First-principles data

PBE predicts that the indium gallium aluminum phosphide InGa2Al3P6 (space group No. 8) has a theoretical density of 3.323 g/cm3, a ⟨d_NN⟩ of 2.394 Å, a unit-cell parameter a of 6.834 Å, a b-axis length of 11.84 Å, a lattice constant c of 6.826 Å and a lattice parameter β (conventional cell) of 109.5 degrees. r2SCAN+D3(BJ) gives a neutral chlorine self-interstitial in Mg3ICl5 (space group No. 157) (27-atom host supercell) a cell spin magnetic moment of 1 μB and a largest local spin magnetic moment μ_spin of 0.435 μB. PBEsol gives alpha-PbO2-type titanium dioxide a frequency of the highest optical mode at Γ in the computed cell of 803.9 1/cm. PBEsol predicts that NiPt intermetallic (space group No. 166) has an average DOS within approximately ±0.2 eV of the Fermi level of 1.467 states/eV per atom, a mean magnitude of the group velocity on the Fermi surface of 3.348 10⁵ m/s, a spin polarization P close to the Fermi level of -63.89 % and a largest local spin magnetic moment μ_spin of 0.766 μB. When Ni0.5Pt0.5 (alloy, Fm-3m) is measured, the ordered moment is 0.28 μB (for Ni, magnetic diffuse neutron scattering). r2SCAN predicts that calcite-type ScBO3 (space group R-3c) has a volume of 10.0 Å³ per atom. In experiments on it, the volume is 9.93 Å³/atom (diffraction). EAM (force field) gives Al2WMo3 intermetallic (space group No. 10) (remark: doubtful: the cell and its end members may not have kept one structure) a WMo–AlMo mixing energy (P2/m endmembers as reference) of 158.8 meV/atom. SevenNet-0 (machine-learned potential) predicts that the (11-20) facet of sodium chromium selenide NaCrSe2 (space group No. 166) (7.4 Å thin film) has a surface formation energy of 0.54 J m⁻². rSCAN gives a 2D sheet of boron nitride (BN) (space group No. 42) (1L nanosheet) a VBM depth below vacuum of 6.12 eV. PBEsol predicts that CrNi3 (space group P-6m2) has an E_form of 0.04 eV per atom. RPBE predicts that a neutral vacancy on the selenium sublattice (5-fold site) in NaPSe2 (space group No. 12) (32-atom host supercell) has a calculated largest gap near E_F of 0.607 eV and a calculated HOMO-LUMO gap of 0.170 eV. LDA predicts that the (100) surface of MnCoAs (space group Pmm2) (12.4 Å film) has a magnetization M of 0.98 Bohr magnetons per atom. PBEsol gives pyrite-type NiS2 (space group Pa-3) a calculated band-gap energy of 0.00 eV. Experiment gives it a band gap of 0.3 eV (pyrite). LDA predicts that AlGaP2 (space group P-4m2) has a unit-cell parameter a of 3.829 Å and a lattice constant c of 5.411 Å. PBE gives substitutional silicon on the arsenic site in Nb2AsP (space group No. 44) (site fraction 1/9) a substitution energy E_sub of 0.76 eV. WC predicts that the (10-10) surface of TiAl (space group P-3m1) (7.7 Å film) has a calculated band-gap energy of 0.00 eV. Experimentally, bulk TiAl (P4/mmm) has a band gap of 0 eV (metallic, no gap). SevenNet-0 (machine-learned potential) gives the yttrium gallium oxide YGaO3 (space group No. 161) an E_form of -2.70 eV per atom. PBE predicts that a (100) surface slab of manganese iron germanide MnFeGe4 (thickness t ≈ 9 Å) has an average DOS within approximately ±0.2 eV of the Fermi level of 0.717 states/eV per atom, a spin polarization P close to the Fermi level of -22.46 % and a largest local spin magnetic moment μ_spin of 2.639 μB. PBE gives the (11-20) surface of NiAs-type CrSb (space group P63/mmc) (8.0 Å film) a WF of 4.59 eV. PBEsol gives the (001) facet of copper titanium sulfide Cu4TiS4 (space group No. 121) (5.2 Å thin film) a surface formation energy of 0.47 J m⁻². MACE-MPA-0+D3(BJ) (machine-learned potential) predicts that low cristobalite (silica) has a volume of 14.0 Å³ per atom. Experiment gives it a volume of 14.27 Å³/atom (296 K, diffraction). PBEsol gives the sodium zinc telluride Na2Zn3Te4 (space group No. 215) (remark: doubtful) a static dielectric constant of 13.1. WC gives Ga3PAsSb (space group No. 156) (remark: doubtful: it includes the strain energy of another functional's geometry) an E_form of -0.22 eV per atom. PBEsol predicts that the (010) facet of HZO (HfZrO4) (space group No. 59) (5.4 Å thin film) has a ⟨d_NN⟩ of 2.064 Å, a z_max − z_min of the slab's atomic positions of 3.754 Å and a minimum nearest-neighbour distance of 2.024 Å. PBEsol gives C1b NiMnSb(110) (6.3 Å thin film) (remark: doubtful: the average over energy may be far from the value at the Fermi level itself, and can even change the other way) a spin polarization P close to the Fermi level of 43.72 %.